Simulation summary

2H-SiC (space group P63mc), started as wurtzite; DFT (PBE); lowest optical phonon at the zone centre (negative if imaginary) 257.2 cm⁻¹; mean electronic relative permittivity 7.078; long-wavelength refractive index (mean over directions) 2.660; birefringence (extraordinary less ordinary index) 0.069; vs measured: electronic permittivity = 6.84 (along c, long-wavelength limit of Cauchy fit to measured indices), refractive index = 2.6686 (2H, at 500 nm); SiC (6-layer polytype, P63mc): size of the birefringence = 0.043 (at 589 nm, Thibault's sodium-light value)
GeHf2C2Sn (space group Imm2, no. 44); DFT (r2SCAN); density of states within about 0.2 eV of the Fermi level 0.238 states/eV per atom
MoSiC2 (space group P3m1, no. 156); PET-MAD-S 1.6 (machine-learned potential); bulk modulus 218 GPa
TaSi3CGe3 (space group Cm); PET-MAD-S 1.6 (machine-learned potential); lowest optical phonon at the zone centre (negative if imaginary) 56.87 cm⁻¹
WMo2Al (space group Ama2), -1.2% uniaxial strain along [001]; DFT (r2SCAN); lattice constant a 4.944 Å; lattice constant b 7.064 Å; lattice constant c 6.945 Å; density 11.03 g/cm³; mean distance to the nearest neighbour 2.543 Å; shortest distance from Al to its first shell of neighbours 2.750 Å
Ti2MnIr (space group P4/mmm, no. 123); SevenNet-l3i5 (machine-learned potential); bulk modulus 168 GPa
MoReS4 (space group P-6m2, no. 187), at 6 GPa; vdW-DF-C09; volume 15.8 Å³/atom
TiSiC2 (space group P3m1, no. 156); AM05 (remark: doubtful); mean electron effective mass 0.29 m_e